| crystal | symmetry | system | functional | result | measured |
|---|---|---|---|---|---|
| magnesium orthovanadate | R-3m | - | an optimally tuned hybrid | theoretical energy gap 5.83 eV | Mg3V2O8 (Cmce): optical gap = 3.85 eV (fundamental absorption boundary, optical absorption) |
| cubic SrVO3 | Pm-3m | - | r2SCAN | difference in %R between polarizations (λ = 555 nm) 0 points | - |
| V2Ta6LaSr7O24 | R32 | - | r2SCAN | largest atomic magnetic moment 1.83 Bohr magnetons; saturation magnetic polarisation J_s 0.07 T; spin polarization ratio at the Fermi energy (absolute value) 100 %; energy gain of the FM state over the most stable alternative spin configuration 25 meV per magnetic atom | - |
| SnSbSe3 | P-3m1 | - | r2SCAN | crystal density 5.68 g/cm3; energy relative to the most stable decomposition products 38 meV atom⁻¹; cohesive energy (E_coh) 3.00 eV atom⁻¹; Fermi-level density of states 0.10 per eV per atom | - |
| Ta7CrFe8Sb8 | F-43m | (100) surface | r2SCAN | E_surf 2.14 J/m^2 | - |
| nickel beryllium silicide Ni5Be4Si4 | P-43m | - | r2SCAN | theoretical energy gap 0.00 eV | - |
| indium sulfide In4S3 | Pnma | temperature: 900, bands: hse06, carriers: holes, doping: 19 | AMSET without the carriers' screening of phonons (r2SCAN's bands fitted to HSE06's, with spin-orbit coupling) | p-type Seebeck coefficient S (10¹⁹ cm⁻³, 900 K, AMSET) 520 uV/K; (S²σ)_max for hole doping (AMSET, T = 900 K) 1.6 μW/(cm K²); AMSET best-axis power factor S²σ at optimal hole doping at 900 K 2.0 μW/(cm K²); thermoelectric power factor (PF) anisotropy ratio, best/worst axis, with hole doping optimized for the best axis (AMSET, T = 900 K) 1.6; figure of merit zT at 900 K and optimal hole doping, using an assumed value of κ_l 0.14 | - |
| magnesium beryllium oxide MgBeO2 | I-42d | - | r2SCAN, quasi-harmonic to first order | direction-averaged linear expansion coefficient α_L(300 K) computed with the r2SCAN functional 4.8 10⁻⁶/K; r2SCAN average linear TEC in the range 300–1000 K 7.6 10⁻⁶/K; r2SCAN Grüneisen parameter γ at room temperature 0.78; (∂P/∂T)_V at room temperature (r2SCAN) 2.26 MPa/K | - |
| Li10Au3Zn4GaAl2As10 | C222 | - | DD-r2SCANH with spin-orbit coupling | theoretical energy gap 0.90 eV | - |
| titanium tantalum nitride Ti4TaN5 | I4/m | - | phonons alone in r2SCAN, at 300 K | r2SCAN electron mean free path at room temperature 3.0 nm | - |
| manganese gallium aluminum silicide Mn2GaAlSi2 | P4mm | - | HSEsol | theoretical energy gap 1.54 eV | - |
| Pd3S | Cmcm | (101) surface | r2SCAN | E_surf 1.11 J/m^2 | - |
| 2H-MoS2 | P63/mmc | temperature: 300 | r2SCAN+D4 | lattice contribution to the c-axis thermal conductivity at room temperature from Boltzmann transport theory at the r2SCAN level 3.77 W/(m K); κ_L enhancement of the isotopically pure crystal over natural abundance at room temperature in r2SCAN with van der Waals interactions 19.4 % | thermal conductivity = 3.5 W/(m K) (along c, 295 K, picosecond transient thermoreflectance) |
| platinum gold telluride PtAuTe4 | C2/m | (1 0 0) face | r2SCAN+rVV10 | work function φ 4.84 eV | - |
| bismuth copper vanadium oxide BiCuVO5 | P212121 | - | r2SCAN | elastic shear modulus 24 GPa; elastic modulus 62 GPa | - |
| ThMg2SiN4 | P3121 | - | r2SCAN | bulk modulus B 134 GPa | - |
| GeSbSe3 | R-3 | - | Meep, on r2SCAN with the gap of HSE06 | WGP extinction ratio at 365 nm 46.9 dB; wire-grid transmission for the passed polarisation at 365 nm 60 % | - |
| palladium gold oxide Pd5Au2O8 | P-1 | (1 1 2) face | r2SCAN | E_surf 0.98 J/m^2 | - |
| MgB4 | Pnma | - | PBEsol, with HSE06's band energies | percentage of n-type resistivity due to acoustic-phonon scattering, rounded to the nearest 5% 5 %; electron momentum relaxation time 28 fs; best-axis electron mobility from a full-matrix-element calculation 170 cm² V⁻¹ s⁻¹; absolute value of the Seebeck coefficient S at n = 10¹⁸ cm⁻³ (n-type, same model) 520 uV/K; HSE06 electron DOS effective mass 1.78 m_e; n-type weighted mobility μ_n(m_d*/m_0)^(3/2) 220 cm² V⁻¹ s⁻¹ | - |
| sulvanite-type copper tantalum telluride | - | temperature: 300, bands: hse06, carriers: holes, doping: 19 | r2SCAN's bands fitted to HSE06's (with spin-orbit coupling) | HSE06 band gap of the underlying bands, including spin–orbit coupling 1.58 eV | - |
| hafnium titanium nickel germanide Hf3TiNi4Ge4 | Pm | - | r2SCAN, with independent particles | Im(ñ) of the film at 365 nm 2.26; index of refraction of the film at 365 nm 2.64 | - |
| Tl2Si2O5 | Pbcn | - | r2SCAN, without spin-orbit coupling, averaged at 300 K, over all directions | average hole effective mass 2.11 m_e | - |
| TaW2 intermetallic | P4/mmm | - | r2SCAN | crystal density 18.43 g/cm3; energy relative to the most stable decomposition products 18 meV atom⁻¹; cohesive energy (E_coh) 8.07 eV atom⁻¹; Fermi-level density of states 0.41 per eV per atom | - |
| Bi2O3 | Pbca | - | r2SCAN+rVV10 | volume 17.2 Å³ per atom | Bi2O3 (P-421c): volume = 16.91 Å³/atom (diffraction) |
| SnPbGe2Te4 | R3m | temperature: 300 | r2SCAN+rVV10 | lattice contribution to the c-axis thermal conductivity at room temperature from Boltzmann transport theory at the r2SCAN level 0.77 W/(m K) | - |
| NaCa2Mg2V3O12 | I41/acd | - | HSE06 | formation energy -2.78 eV atom⁻¹ | - |
| Pd2PtZnAl2 intermetallic | Pmc21 | - | r2SCAN | formation energy -0.83 eV atom⁻¹ | - |
| SnGe2Te3 | P3m1 | - | r2SCAN+rVV10 | net spin moment 0.00 Bohr magnetons per atom | - |
| MgTe | P63/mmc | (10-12) surface | r2SCAN+rVV10 | E_surf 0.57 J/m^2 | - |
| Y2W3O12 | C2/c | - | r2SCAN0 | formation energy -2.77 eV atom⁻¹ | Y2W3O12 (Pbcn): formation enthalpy = -4740 kJ/mol, or -2.89 eV/atom |
| PrCa2As2Br | P-3m1 | temperature: 300 | Boltzmann equation in r2SCAN+rVV10 | directionally averaged lattice thermal conductivity κ_L at room temperature from the r2SCAN phonon BTE 2.25 W/(m K); lowest directional κ_L at room temperature (r2SCAN+vdW) 1.23 W/(m K); ratio of the largest to the smallest principal lattice thermal conductivity at room temperature in r2SCAN with van der Waals interactions 2.2; mean relative phonon linewidth at room temperature (dispersion-corrected r2SCAN) 1.9 %; fractional contribution of intermode tunnelling to κ_ph at room temperature from the phonon Boltzmann equation in r2SCAN 4.19 % | - |
| sodium beryllium selenide Na2BeSe2 | P-4m2 | - | r2SCAN | theoretical energy gap 2.56 eV | - |